Simulation summary

## Cu3NbSe3Te (R3m)
r²SCAN results
volume per atom: 23.6 Å^3/atom

## ZrTa2Mo (P4/mmm)
EAM (force field) results
remark: doubtful: it relaxed to a cell whose proportions differ from the given one's by over 8%
K_0: 177 GPa

## LaHfNbO6 (P-31c, No. 163), -0.5% (0001) biaxial strain
r2SCAN+D3(BJ)-ATM results
lowest zone-center optical phonon frequency (negative if imaginary): 66.14 cm^-1
mean high-frequency relative permittivity: 4.313
orientationally averaged refractive index in the long-wavelength limit: 2.077
signed birefringence (n_ε − n_ω): -0.172

## CdTe, uniaxially strained by +3% along [110]
PBEsol results
remark: without LO-TO splitting
highest Γ-point phonon frequency: 141 cm^-1
observed: unstrained CdTe (F-43m): highest zone-centre phonon = 141 cm⁻¹ (Raman scattering)

## AlB2N3 (P-4m2), +1.5% biaxial strain in the (001) plane, other dimensions held
PBEsol+D3(BJ) results
theoretical direct gap E_g,dir: 3.164 eV

## W2SnS3Se3 (Cm, No. 8), +0.8% (001) biaxial strain
rVV10 results
remark: doubtful: the gap is so narrow that the bands may be crossed or inverted
theoretical direct gap E_g,dir: 0.151 eV

## Ru7Al (Fm-3m, No. 225)
HSE06 results
volume per atom: 13.3 Å^3/atom

## In2GaAl3Se3S3 (P31m, No. 157)
rVV10 results
conduction-band effective mass: 0.17 m_0

## Mn2CoGa (P4mm, No. 99)
MACE-MPA-0 (machine-learned potential) results
K_0: 106 GPa

## B3Al2N3P2 (R3m, No. 160)
PBEsol results
formation energy: -0.44 eV/atom

## GaAl2N3 (P3m1, No. 156), uniaxially strained by -3% along [0001]
LDA results
theoretical E_g: 3.08 eV
observed: GaAl2N3 (alloy, P63mc): band gap = 4.87 eV (film, optical transmittance and reflectance)

## B2Al4P5As (P3m1, No. 156), +0.75% (0001) biaxial strain
AM05 results
energy relative to the unstrained structure: 1.140 meV/atom
half-trace of the in-plane stress tensor (compression negative): 1.366 GPa

## CsRbHfCl2I4 (Cm, No. 8)
MS0 results
formation energy: -1.65 eV/atom

## In2GaAs2Bi (Cm)
PBEsol results
K_0: 50 GPa

## InAlGaP3 (Cc, No. 9)
r²SCAN results
static k value: 11.2

## LiKAl2S4 (I-4)
vdW-DF-cx results
reciprocal of the direction-averaged inverse hole effective mass: 2.041 m_0